First-principles data

| compound | symmetry | method | result | lab value |
|---|---|---|---|---|
| orthorhombic Al2Co5Ir | Amm2, no. 38 | MACE-MPA-0 (machine-learned potential) | enthalpy of formation -0.3 eV atom⁻¹ | - |
| MnCo2Al | Fm-3m | r²SCAN | a-axis lattice constant 5.661 Å; ρ 7.313 g cm⁻³; avg. NN distance rNN 2.451 Å | a = 5.756 Å |